DFT results

formula & space group & system & method & calculated E$_g$ (direct) [eV] & measured \\
\hline
corundum-type In2O3 & R-3c & (0001) surface, 7.3 Å film & revPBE+D3(BJ) & 1.744 & bulk In2O3 (Ia-3): band gap = 2.6 eV \\
rhombohedral ordered AlP$_{0.2}$As$_{0.6}$Sb$_{0.2}$ & R3m & - & DFT (LDA) & 0.462 & - \\
monoclinic ordered Bi$_2$Se$_{0.5}$S$_{2.5}$ & Pm & ultrathin sheet, number of layers: 1 & HSE06@PBE & 1.927 & - \\
rhombohedral Cd1 Cl6 Hf1 & R3 & - & DFT (LDA) & 3.518 & - \\
Sn2SiGe3 & Cm & (010) surface, 6.3 Å film, hydrogen-capped & DFT-PBE & 1.471 & - \\
tetragonal lanthanum silver oxysulfide & P4/nmm & - & DFT-PBE & 1.330 & - \\
(010) monoclinic Mg$_2$ZnSi$_3$N$_6$ surface & Cm & film 4.6 angstroms in thickness & DFT (r2SCAN) & 1.580 & - \\
(11$\bar{2}$0) trigonal ordered AlP$_{0.5}$As$_{0.5}$ surface & P3m1 & film 3.9 angstroms in thickness & HSE06@PBE & 3.030 & - \\
(11$\bar{2}$0) wurtzite mercury selenide surface & - & film 6.6 angstroms in thickness & DFT (r2SCAN) & 1.343 & bulk HgSe (F-43m): band gap = 0.0 eV (zero-gap material) \\
SnGe3 & C2/m & (001) surface, 7.1 Å film, hydrogen-capped & vdW-DF & 1.042 & - \\
(001) anticotunnite sodium sulfide surface & - & film 16.6 angstroms in thickness & HSE06@PBE & 2.905 & - \\
BiTeI & P63mc & sheet, 1 layer & PBE0@PBE & 3.075 & bulk BiTeI (P-3m1): band gap = 0.38 eV \\
α-lithium aluminate & R$\bar{3}$m & - & HSE06@PBE & 8.417 & - \\
(110) anatase-type zirconia surface & I4$_1$/amd & film 4.2 angstroms in thickness & HSE06@PBE & 4.768 & bulk ZrO2 (monoclinic, P21/c): smallest direct gap = 5.3 eV (electron energy loss spectroscopy) \\
(10$\bar{1}$1) rhombohedral Y$_2$TeO$_6$ surface & R$\bar{3}$ & film 14.7 angstroms in thickness & DFT-PBEsol & 2.934 & - \\
(11$\bar{2}$0) trigonal ordered GaP$_{0.5}$As$_{0.5}$ surface & P3m1 & film 7.8 angstroms in thickness & PBE0@PBE & 3.122 & GaP0.5As0.5 (alloy, F-43m): smallest direct gap = 2.04 eV (polycrystal, 1e+17 carriers per cm³, 300 K, electroreflectance) \\